AgTa₈ (I4/mmm, #139) / EAM (force field) / V/N 18.1 A^3/atom
BaNi2Sn2O7 (I4/mmm) / SevenNet-0 (machine-learned potential) (remark: not the ground state) / V/N 12.7 A^3/atom
BrMg₂N (R3m, #160) / PET-OMat-S (machine-learned potential) / V/N 16.0 A^3/atom
Ge₂Si₄V₂W (C222, #21) / LDA / V/N 13.2 A^3/atom
K2ZnPbO4 (P2/m) / SevenNet-l3i5 (machine-learned potential) / V/N 15.0 A^3/atom
Li3VSe4 (P-43m) / LDA / V/N 26.7 A^3/atom
2H-Ge / r2SCAN / V/N 22.8 A^3/atom [lab value: Ge (Fd-3m): volume = 22.63 Å³/atom (298 K, diffraction)]
CoGeRh₂Y₂ (C2/m, #12) / r2SCAN / V/N 17.0 A^3/atom